DFT results

Within PBEsol, PtNiSi2 (Pmc21) is found to have a unit-cell parameter a of 3.430 Å, a cell length b of 5.784 Å and a cell parameter along the c axis of 5.371 Å. Within PBE, HgAl2S4 (I41/amd) is found to have a unit-cell parameter a of 7.355 Å and a cell parameter along the c axis of 10.39 Å. Ga2Al3As4Sb (R3m) was studied in PBEsol, where its unit-cell parameter a equals 4.076 Å and its cell parameter along the c axis equals 49.88 Å. Within PBE+D3(BJ), In2Ga2SSe3 (P3m1) (under +1% of biaxial strain in the (0001) plane (on the ordered crystal's own axes)) is found to have a unit-cell parameter a of 3.889 Å and a cell parameter along the c axis of 16.05 Å. TiAsCl (P3m1) was studied in PBE+D3(BJ), where its unit-cell parameter a equals 3.457 Å, its cell parameter along the c axis equals 5.897 Å, its density equals 4.306 g/cm^3, its average nearest-neighbor distance equals 2.501 Å and its mean interlayer d-spacing equals 5.897 Å. Within r2SCAN, cadmium replacing gallium (CdGa) in GaAlAsSb (Pmm2) (substitution level 1/8) is found to have a unit-cell parameter a of 4.184 Å, a cell length b of 4.204 Å, a cell parameter along the c axis of 5.953 Å, an average bond length at the dopant site (4 nearest neighbors) of 2.694 Å and a relative variation of the volume per atom of 0.997 %. Carbon replacing nitrogen (CN) (next to 6 Sc) in Sc5In2N7 (C2/m) (substitution level 1/14) was studied in PBE, where its unit-cell parameter a equals 10.68 Å, its cell length b equals 3.250 Å, its cell parameter along the c axis equals 9.746 Å, its average bond length at the dopant site (6 nearest neighbors) equals 2.296 Å and its relative variation of the volume per atom equals 0.824 %. In the lab, In2O3 (R-3c) shows a = 5.478, c = 14.51 Å (rhombohedral) and a density of 7.3115 g/cm³ (α, corundum). Within PBEsol, corundum-type In2O3 (R-3c) is found to have a unit-cell parameter a of 5.507 Å, a cell parameter along the c axis of 14.52 Å, a density of 7.255 g/cm^3, an average nearest-neighbor distance of 2.129 Å and a minimum interatomic distance of 2.129 Å. In the lab, LuVO4 (I41/amd) shows a = 7.024, c = 6.229 Å (zircon-type, single crystal, 296 K, single-crystal X-ray diffraction). Within r2SCAN, zircon-type LuVO4 (I41/amd) is found to have a unit-cell parameter a of 7.016 Å and a cell parameter along the c axis of 6.215 Å. Within PBEsol, aluminum replacing nickel (AlNi) in CoNiSi (F-43m) (substitution level 1/8) is found to have a unit-cell parameter a of 5.322 Å, an average bond length at the dopant site (8 nearest neighbors) of 2.377 Å and a relative variation of the volume per atom of 1.310 %. Within PBEsol, InBN2 (P3m1) is found to have a unit-cell parameter a of 3.040 Å, a cell parameter along the c axis of 5.189 Å, a density of 6.143 g/cm^3, an average nearest-neighbor distance of 1.702 Å and an In–neighbour distance averaged over the 4 closest atoms of 2.077 Å. Experimentally, Y2CH2 (P-3m1) has a = 3.656, c = 5.997 Å (diffraction). Within PBEsol, Y2CH2 (P-3m1) is found to have a unit-cell parameter a of 3.622 Å, a cell parameter along the c axis of 5.926 Å, a density of 4.731 g/cm^3, an average nearest-neighbor distance of 2.324 Å and a minimum interatomic distance of 2.283 Å. Hafnium replacing zirconium (HfZr) (site 3 of 3) in Zr5C2N3 (R-3m) (Hf doping level: 6.67%) was studied in PBEsol, where its unit-cell parameter a equals 3.257 Å, its cell parameter along the c axis equals 39.74 Å, its average bond length at the dopant site (6 nearest neighbors) equals 2.238 Å and its relative variation of the volume per atom equals -0.246 %. Experiment gives Ni (Fm-3m) a = 3.524 Å (fcc) and a density of 8.9 g/cm³ (fcc, 298 K). Ni was studied in PBEsol, where its unit-cell parameter a equals 3.463 Å, its density equals 9.389 g/cm^3, its average nearest-neighbor distance equals 2.449 Å and its minimum interatomic distance equals 2.449 Å. Silver replacing lithium (AgLi) in β-LiAl (substitution level 1/16) was studied in PBE, where its unit-cell parameter a equals 6.362 Å, its average bond length at the dopant site (8 nearest neighbors) equals 2.747 Å and its relative variation of the volume per atom equals 0.393 %. Zr2S2SeTe (P3m1) was studied in PBE+D3(BJ), where its unit-cell parameter a equals 3.609 Å and its cell parameter along the c axis equals 12.64 Å. Within PBE, a sheet of SnBiSbTe4 is found to have a unit-cell parameter a of 4.400 Å and a thickness between the outermost atoms of 11.21 Å. Ga2BAs3 (P3m1) was studied in r2SCAN, where its unit-cell parameter a equals 3.811 Å and its cell parameter along the c axis equals 9.414 Å. When LaN (Fm-3m) is measured, a = 5.295 Å (NaCl type) and the density is 6.813 g/cm³ (X-ray). Within r2SCAN, rock-salt LaN (Fm-3m) is found to have a unit-cell parameter a of 5.300 Å, a density of 6.822 g/cm^3, an average nearest-neighbor distance of 2.650 Å and a La–neighbour distance averaged over the 6 closest atoms of 2.650 Å. Within PBEsol, KNaVF6 (F-43m) is found to have a unit-cell parameter a of 8.212 Å. Within PBEsol, Cr substituting for Fe in Co2FeAl (Fm-3m) (1 in 8) is found to have a unit-cell parameter a of 5.627 Å, an average bond length at the dopant site (8 nearest neighbors) of 2.444 Å and a relative variation of the volume per atom of 0.112 %. Within PBE, Ga substituting for Sn (next to 7 La and 2 Sn) in La3Sn4 (P21/m) (1 in 16) is found to have a unit-cell parameter a of 4.567 Å, a cell length b of 15.93 Å, a cell parameter along the c axis of 6.419 Å, an average bond length at the dopant site (9 nearest neighbors) of 3.275 Å and a relative variation of the volume per atom of -0.862 %. Si3Ge2Sn (P3m1) was studied in PBEsol, where its unit-cell parameter a equals 4.026 Å and its cell parameter along the c axis equals 9.883 Å. Within PBE, Zr4CoAu (I422) is found to have a unit-cell parameter a of 6.672 Å and a cell parameter along the c axis of 5.343 Å. ScAgSn (P31m) was studied in r2SCAN, where its unit-cell parameter a equals 7.152 Å and its cell parameter along the c axis equals 4.328 Å. TiTa2Si6 (C222) was studied in PBEsol, where its unit-cell parameter a equals 4.734 Å, its cell length b equals 8.228 Å, its cell parameter along the c axis equals 6.561 Å, its density equals 7.516 g/cm^3, its average nearest-neighbor distance equals 2.557 Å and its minimum interatomic distance equals 2.540 Å. Within PBE, In3NPAs (P3m1) is found to have a unit-cell parameter a of 4.042 Å, a cell parameter along the c axis of 10.06 Å, a density of 5.417 g/cm^3, an average nearest-neighbor distance of 2.397 Å and a minimum interatomic distance of 2.174 Å. InGa3Al2Sb6 (P3m1) was studied in r2SCAN, where its unit-cell parameter a equals 4.381 Å and its cell parameter along the c axis equals 21.73 Å. Gallium replacing silicon (GaSi) (site 3 of 4) in Pt3PdSi4 (Pm) (substitution level 1/16) was studied in PBEsol, where its unit-cell parameter a equals 5.587 Å, its cell length b equals 3.556 Å, its cell parameter along the c axis equals 5.979 Å, its average bond length at the dopant site (8 nearest neighbors) equals 2.645 Å and its relative variation of the volume per atom equals 0.317 %. Experiment gives SrAlGe (P-6m2) a = 4.304, c = 4.741 Å (experimental lattice constant quoted from Evans et al.). SrAlGe (P-6m2) was studied in PBE, where its unit-cell parameter a equals 4.330 Å, its cell parameter along the c axis equals 4.760 Å, its density equals 4.024 g/cm^3, its average nearest-neighbor distance equals 2.817 Å and its minimum interatomic distance equals 2.500 Å. Si substituting for Al in zinc-blende AlAs (F-43m) (1 in 16) was studied in r2SCAN, where its unit-cell parameter a equals 5.666 Å, its average bond length at the dopant site (4 nearest neighbors) equals 2.413 Å and its relative variation of the volume per atom equals -0.550 %. Within PBEsol, cadmium replacing zinc (CdZn) in Hf2CuZnSi4 (P-4m2) (substitution level 1/4) is found to have a unit-cell parameter a of 3.678 Å, a cell parameter along the c axis of 8.997 Å, an average bond length at the dopant site (8 nearest neighbors) of 2.620 Å and a relative variation of the volume per atom of 1.420 %.